Calculated properties

Within DFT (PBE), CuIn3 in P63/mmc is found to have an electronic density of states near the Fermi level (within about 0.2 eV) of 0.380 states/eV per atom.

HoAs in #225 (+3% equibiaxial strain in (110)) was studied in DFT (PBE) (remark: not the ground state; doubtful), where its electronic density of states near the Fermi level (within about 0.2 eV) equals 8.583 states/eV per atom and its spin polarization near the Fermi level equals -97.23 %.

Within PET-MAD-S 1.6+D3(BJ) (machine-learned potential), tetragonal BiOI in #129 is found to have a mean atomic volume of 24.1 Å3/atom. In experiments on it, the volume is 24.34 Å³/atom (295 K, diffraction).

Within DFT (PBE), TiNbO4 in #119 is found to have an E_f of -2.73 eV atom⁻¹.